First-principles data

evGW@r2SCAN run on ZrSn3S4Se4 (No. 12), Te dopant on a S site (next to 2 Sn and 1 Zr), 1 in 8 finished: theoretical largest spacing between adjacent energy levels near the Fermi level = 0.569 eV, theoretical highest occupied to lowest unoccupied eigenvalue gap = 0.569 eV
DD-r2SCANH run on YInV2O8 (No. 119) finished: theoretical largest spacing between adjacent energy levels near the Fermi level = 5.157 eV, theoretical highest occupied to lowest unoccupied eigenvalue gap = 5.157 eV
HISS run on CsK2RhO2 (No. 139), neutral K-site vacancy, 30-atom cell finished: theoretical largest spacing between adjacent energy levels near the Fermi level = 2.672 eV, theoretical highest occupied to lowest unoccupied eigenvalue gap = 0.000 eV, net spin magnetic moment per cell = 11 μ_B, largest local spin magnetic moment μ_spin = 1.340 μ_B
mBJ run on Ba2SrCaS4 (P2/m), Se substituting for S (next to 3 Ba, 2 Ca and 1 Sr), 6.25% Se finished: theoretical largest spacing between adjacent energy levels near the Fermi level = 3.250 eV, theoretical highest occupied to lowest unoccupied eigenvalue gap = 3.250 eV
hybrid DFT (HSE06) run on beta-Y2Si2O7, Rh dopant on a Si site, 1 in 6 finished: theoretical largest spacing between adjacent energy levels near the Fermi level = 2.570 eV, theoretical highest occupied to lowest unoccupied eigenvalue gap = 2.570 eV, net spin magnetic moment per cell = 1 μ_B, largest local spin magnetic moment μ_spin = 0.515 μ_B
hybrid DFT (HSE06) run on AgAlSSe (No. 24), Zn dopant on an Al site, 1 in 8 finished: theoretical largest spacing between adjacent energy levels near the Fermi level = 2.331 eV, theoretical highest occupied to lowest unoccupied eigenvalue gap = 0.000 eV, largest local spin magnetic moment μ_spin = 0.130 μ_B
hybrid DFT (HSE06) run on CsSrN9 (No. 15) finished: theoretical largest spacing between adjacent energy levels near the Fermi level = 5.189 eV, theoretical highest occupied to lowest unoccupied eigenvalue gap = 5.189 eV
DFT (r2SCAN) run on rhombohedral KNbO3, Rb dopant on a K site, 1 in 7 finished: theoretical largest spacing between adjacent energy levels near the Fermi level = 2.770 eV, theoretical highest occupied to lowest unoccupied eigenvalue gap = 2.770 eV
DSH run on Ruddlesden–Popper Sr3Ti2O7, Mo dopant on a Ti site, 1 in 4 (remark: doubtful: the moment doesn't fit the electron count, so bands are partly filled on this k-mesh) finished: theoretical largest spacing between adjacent energy levels near the Fermi level = 2.299 eV, theoretical highest occupied to lowest unoccupied eigenvalue gap = 0.000 eV, net spin magnetic moment per cell = 1.5 μ_B, largest local spin magnetic moment μ_spin = 1.196 μ_B; vs measured: undoped Sr3Ti2O7 (I4/mmm): band gap 3.44 eV (powder, 295 K, diffuse reflectance)
DD-r2SCANH run on La2S3 (No. 12) finished: theoretical largest spacing between adjacent energy levels near the Fermi level = 3.646 eV, theoretical highest occupied to lowest unoccupied eigenvalue gap = 3.646 eV; vs measured: La2S3 (phase not stated): band gap 2.8 eV
rev-vdW-DF2 run on BaCaMgTe3 (Cmcm), neutral Ca-on-Mg antisite, 36-atom cell finished: theoretical largest spacing between adjacent energy levels near the Fermi level = 1.476 eV, theoretical highest occupied to lowest unoccupied eigenvalue gap = 1.476 eV
mTASK run on AgCo2GaF8 (No. 65), neutral Ga antisite on the Co site, 24-atom cell (remark: not the ground state; doubtful) finished: theoretical largest spacing between adjacent energy levels near the Fermi level = 1.140 eV
DD-r2SCANH run on K2NaInBr4 (No. 10), Ni dopant on an In site, 1 in 4 finished: theoretical largest spacing between adjacent energy levels near the Fermi level = 4.117 eV, theoretical highest occupied to lowest unoccupied eigenvalue gap = 4.117 eV, net spin magnetic moment per cell = 1 μ_B, largest local spin magnetic moment μ_spin = 0.982 μ_B
DFT-PBEsol run on In4Ga2P3As3 (P-4m2), neutral In-on-Ga antisite, 24-atom cell finished: theoretical largest spacing between adjacent energy levels near the Fermi level = 0.277 eV, theoretical highest occupied to lowest unoccupied eigenvalue gap = 0.277 eV
HISS run on CsCuBr3 (No. 139) finished: theoretical largest spacing between adjacent energy levels near the Fermi level = 3.374 eV, theoretical highest occupied to lowest unoccupied eigenvalue gap = 0.579 eV; vs measured: CsCuBr3 (orthorhombic, face-sharing octahedral dimers, C2221): band gap 1.8 eV (powder, 300 K, diffuse reflectance UV-Vis)
DFT (r2SCAN) run on orthorhombic AgCNS (Pnnm), Co substituting for Ag, 1 in 8 finished: theoretical largest spacing between adjacent energy levels near the Fermi level = 1.466 eV, theoretical highest occupied to lowest unoccupied eigenvalue gap = 1.466 eV; vs measured: AgCNS (C2/c): band gap 3.4 eV (powder, nanostructure, diffuse reflectance)
hybrid DFT (HSE06) run on CsAgPbF6 (No. 149) finished: theoretical largest spacing between adjacent energy levels near the Fermi level = 3.477 eV, theoretical highest occupied to lowest unoccupied eigenvalue gap = 3.477 eV
DD-RSH-CAM run on SrPb2F6 (No. 71) finished: theoretical largest spacing between adjacent energy levels near the Fermi level = 7.866 eV, theoretical highest occupied to lowest unoccupied eigenvalue gap = 7.866 eV
hybrid DFT (HSE06) run on Mg2InAl3O8 (C2/m) finished: theoretical largest spacing between adjacent energy levels near the Fermi level = 5.338 eV, theoretical highest occupied to lowest unoccupied eigenvalue gap = 5.338 eV
DD-r2SCANH run on Cs2SnCl4Br2 (No. 139), neutral interstitial Cl, 36-atom cell finished: theoretical largest spacing between adjacent energy levels near the Fermi level = 4.015 eV, theoretical highest occupied to lowest unoccupied eigenvalue gap = 4.015 eV, net spin magnetic moment per cell = 1 μ_B, largest local spin magnetic moment μ_spin = 0.529 μ_B
hybrid DFT (HSE06) run on LiZrRhSn (F-43m), neutral Sn vacancy, 32-atom cell finished: theoretical largest spacing between adjacent energy levels near the Fermi level = 0.841 eV, theoretical highest occupied to lowest unoccupied eigenvalue gap = 0.000 eV
DFT-PBEsol run on AlBN2 (C222), C substituting for N (next to 4 B), under +3% of biaxial strain in the (110) plane ({100} on the underlying cubic axes), 1 in 16 finished: theoretical largest spacing between adjacent energy levels near the Fermi level = 1.719 eV, theoretical highest occupied to lowest unoccupied eigenvalue gap = 0.033 eV
hybrid DFT (HSE06) run on La2NiPtO6 (No. 12) (remark: not the ground state) finished: theoretical largest spacing between adjacent energy levels near the Fermi level = 3.417 eV, theoretical highest occupied to lowest unoccupied eigenvalue gap = 3.417 eV, largest local spin magnetic moment μ_spin = 1.725 μ_B
hybrid DFT (HSE06) run on Rb3OI (No. 194) finished: theoretical largest spacing between adjacent energy levels near the Fermi level = 2.050 eV, theoretical highest occupied to lowest unoccupied eigenvalue gap = 2.050 eV
r2SCAN+rVV10 run on Ba6Ni2SiO7 (No. 1), far pair finished: theoretical largest spacing between adjacent energy levels near the Fermi level = 0.426 eV, theoretical highest occupied to lowest unoccupied eigenvalue gap = 0.426 eV
DFT (LDA) run on VNICl3, S dopant on a Cl site (site 3 of 3) in a sheet, 16.7% S finished: theoretical largest spacing between adjacent energy levels near the Fermi level = 0.825 eV, theoretical highest occupied to lowest unoccupied eigenvalue gap = 0.000 eV
hybrid DFT (HSE06) run on scheelite-type ZrGeO4, P dopant on a Ge site, 1 in 10 finished: theoretical largest spacing between adjacent energy levels near the Fermi level = 3.895 eV, theoretical highest occupied to lowest unoccupied eigenvalue gap = 1.068 eV, net spin magnetic moment per cell = 1 μ_B, largest local spin magnetic moment μ_spin = 0.226 μ_B
revPBE0 run on Y4Zr3O12 (No. 2) finished: theoretical largest spacing between adjacent energy levels near the Fermi level = 6.640 eV, theoretical highest occupied to lowest unoccupied eigenvalue gap = 6.640 eV
hybrid DFT (HSE06) run on Lu2GeSiO7 (No. 8), neutral O-site vacancy (site 1 of 5), 33-atom cell finished: theoretical largest spacing between adjacent energy levels near the Fermi level = 5.003 eV, theoretical highest occupied to lowest unoccupied eigenvalue gap = 5.003 eV
B3LYP run on H2FePO5 (C2/c), N substituting for O (next to 2 H), 10% N (remark: not the ground state) finished: theoretical largest spacing between adjacent energy levels near the Fermi level = 1.615 eV, theoretical highest occupied to lowest unoccupied eigenvalue gap = 1.615 eV, net spin magnetic moment per cell = 9 μ_B, largest local spin magnetic moment μ_spin = 3.974 μ_B
DD-RSH-CAM run on Nb3Sb2Te5 (I-43m) finished: theoretical largest spacing between adjacent energy levels near the Fermi level = 1.133 eV, theoretical highest occupied to lowest unoccupied eigenvalue gap = 1.133 eV
TASK run on SrAl4O7 (C2/c), K substituting for Sr, 1 in 4 finished: theoretical largest spacing between adjacent energy levels near the Fermi level = 6.415 eV, theoretical highest occupied to lowest unoccupied eigenvalue gap = 0.474 eV; vs measured: SrAl4O7 (C2/c): optical gap 5.11 eV (powder, doped with 15% Dy3+, combustion synthesis, UV absorption)